Q: What does GGA-PBE give for D022 titanium trialuminide (+2% [110] uniaxial strain)?
A: The volume is 16.2 Å³/atom.

Task: estimate the r2SCAN meta-GGA result for gamma-titanium aluminide (P4/mmm) ((001) plane strained biaxially by +3%, remaining dimensions unchanged) (remark: without LO-TO splitting).
Answer: highest zone-center phonon 288 cm-1

Q: What does GGA-PBEsol give for lithium fluoride (LiF) (+1.5% [001] uniaxial strain) (remark: doubtful)?
A: The hole mass (harmonic mean over directions) is 2.234 m_e.

Q: What does GGA-PBE give for WC-type VN (P-6m2)?
A: The bulk modulus is 333 GPa.
Experiment gives VN (Fm-3m) a bulk modulus of 268 GPa (single crystal, film, Voigt-Reuss-Hill average of measured single-crystal elastic constants).

Q: What does r2SCAN+D3(BJ) give for cubic ordered RuGe$_{0.5}$Si$_{0.5}$ (Fm$\bar{3}$m)?
A: The density of states within about 0.2 eV of the Fermi level is 0.140 states/eV per atom, the Drude plasma energy (mean over directions) is 6.215 eV and the resistivity times mean free path, ρλ (mean over directions) is 14.98 10⁻¹⁶ Ω m².

Task: estimate the PET-OMAD-S (machine-learned potential) result for cubic In$_4$P$_3$Bi (P$\bar{4}$3m).
Answer: volume 28.1 Å³/atom

Task: estimate the DFT-LDA result for tetragonal ZnPb$_2$Se$_2$Te (I4/mmm) (cell parameters taken from Pb$_2$SnSe$_2$Te).
Answer: density of states within about 0.2 eV of the Fermi level 0.213 states/eV per atom

Q: What does GGA-PBEsol give for AuCu3-type YPt$_3$?
A: The electron-phonon coupling constant λ is 0.280 and the electrons' mean free path at 300 K is 10.76 nm.